Computed values

Crystal  Space group  Functional  Remark  Calculated energy gap [eV]  expt.
As1 Cd1 P1  Pna2<sub>1</sub>, No. 33  HSE06+D3  -  2.00  -
Ag8 As8 O32 Sn1 Sr7  P1, No. 1  HSE  -  3.11  -
Bi1 Ir6 O36 Y17  P1, No. 1  DD-r2SCANH with spin-orbit coupling  -  3.68  -
Al2 Mo1 O6  P4<sub>2</sub>/mnm, No. 136  DD-r2SCANH with spin-orbit coupling  -  2.76  -
Hf4 N5 Y1  I4/m, No. 87  r²SCAN  -  0.00  -
LiMgPdSn-type TiFeCoAl  -  r²SCAN  -  0.43  -
Ag1 Hg1 Se3 Tl1  Cm, No. 8  HSE  -  0.00  -
Ag2 Hg1 Pb1 S2 Se2  C2, No. 5  HSE  -  0.10  -
Si (silicon)  -  HSE  -  1.13  band gap 1.12 eV (adamantine, 300 K)
Ag2 As1 O6 V1  P-1, No. 2  HSE  -  2.91  -
chalcopyrite silver aluminium sulfide  -  DD-r2SCANH with spin-orbit coupling  -  3.80  band gap 3.13 eV (single crystal, room-temperature gap)
Ba1 Ca26 O54  I4/mmm, No. 139  HSE  -  4.94  -
P<sub>4</sub>O<sub>6</sub> (phosphorus trioxide)  I-43m, No. 217  r2SCAN+rVV10  -  3.75  -
O6 Ta1 Tb1 Ti1  Pmn2<sub>1</sub>, No. 31  HSE  4f levels left out  4.73  -
B1 P1 Si2  Pca2<sub>1</sub>, No. 29  HSE  -  0.42  -
Ca<sub>2</sub>Ge (dicalcium germanide)  Pnma, No. 62  r2SCAN+rVV10  -  0.56  -